Simulation summary

Q: What does HSE06 give for CsSnVO4 (P3m1)?
A: The computed direct band gap is 4.13 eV.

Q: What does HSE06 give for lithium yttrium bromide (C2/m)?
A: The computed direct band gap is 5.31 eV.

Task: estimate the HSE06 result for BiLiSe2 (Fd-3m).
Answer: computed direct band gap 2.24 eV

Q: What does HSE06 give for Ag3TlSe2 (C2/m)?
A: The computed direct band gap is 1.11 eV.

Q: What does HSE06 give for Cu3PoS3Cl (R3m)?
A: The computed direct band gap is 1.97 eV, the ρ is 5.25 g cm⁻³ and the energy relative to competing phases is -13 meV atom⁻¹.

Task: estimate the rev-vdW-DF2 result for YSr2H7 (Immm).
Answer: computed direct band gap 1.72 eV

Task: estimate the HSE06 result for LN-type zinc tin trioxide.
Answer: computed direct band gap 3.20 eV and ρ 6.87 g cm⁻³
Measurements on ZnSnO3 (R3c) find a band gap of 3.4 eV.

Q: What does HSE06 give for NH4Cl3 (R3m)?
A: The computed direct band gap is 3.96 eV.

Task: estimate the HSE06 result for Cs2CaCl4 (I4/mmm).
Answer: computed direct band gap 6.62 eV

Task: estimate the HSE06 result for ReCa2NaO6 (R-3).
Answer: computed direct band gap 3.88 eV

Q: What does HSE06 give for ordered Ga0.5Al0.5Cl2 (Pnma)?
A: The computed direct band gap is 5.24 eV.

Q: What does r²SCAN+D4 give for MoO3 (P4/nmm)?
A: The computed direct band gap is 0.12 eV.
Experimentally, MoO3 (orthorhombic alpha-MoO3, Pnma) has a smallest direct gap of 3.2 eV (nanostructure, diffuse reflectance spectroscopy).

Q: What does HSE06 give for CaI3SCN (P-1)?
A: The computed direct band gap is 2.26 eV.

Task: estimate the r²SCAN+rVV10 result for Sn2Sb2Te5 (R-3m).
Answer: computed direct band gap 0.44 eV

Q: What does HSE06 give for NbCsB2O6 (Cm)?
A: The computed direct band gap is 5.31 eV.

Q: What does HSE06 give for chalcopyrite CuBSe2 (I-42d)?
A: The computed direct band gap is 2.39 eV.

Task: estimate the HSE06 result for cadmium orthosilicate (I-4).
Answer: computed direct band gap 3.79 eV, ρ 4.89 g cm⁻³ and energy relative to competing phases 86 meV atom⁻¹

Q: What does HSE06 give for Ba2YPaO6 (Fm-3m)?
A: The computed direct band gap is 5.57 eV.

Task: estimate the HSE06 result for lithium phosphinate (C2/m).
Answer: computed direct band gap 6.83 eV

Q: What does HSE06 give for antimony thiophosphate (C2)?
A: The computed direct band gap is 2.39 eV.

Task: estimate the HSE06 result for Na3Sb2Br9 (C2).
Answer: computed direct band gap 1.81 eV

Task: estimate the HSE06 result for SnMnCs2Cl6 (P4/mbm).
Answer: computed direct band gap 2.52 eV and computed electronic band gap E_g with SOC included 2.43 eV

Q: What does HSE06 give for LaMgCuP2 (P3m1)?
A: The computed direct band gap is 1.83 eV.

Task: estimate the r2SCAN result for Zr2LiN3 (Immm).
Answer: computed direct band gap 1.12 eV

Q: What does r²SCAN+rVV10 give for TiP2S6 (R3)?
A: The computed direct band gap is 1.52 eV.

Task: estimate the HSE06 result for SrCdGe2O6 (R3).
Answer: computed direct band gap 3.97 eV

Task: estimate the HSE06 result for Li2Hg2GePo5 (C2).
Answer: computed direct band gap 0.53 eV and ρ 7.27 g cm⁻³

Q: What does HSE06 give for infinite-layer FeSrO2?
A: The computed direct band gap is 2.09 eV.

Task: estimate the r²SCAN+D4 result for ZrCl4 (P21/c).
Answer: computed direct band gap 2.56 eV

Q: What does r2SCAN give for strontium tellurite (R3c)?
A: The computed direct band gap is 3.16 eV.

Task: estimate the HSE06 result for high-temperature lithium tetrahydridoborate.
Answer: computed direct band gap 8.49 eV

Task: estimate the HSE06 result for KC2O3F3 (Pm).
Answer: computed direct band gap 7.88 eV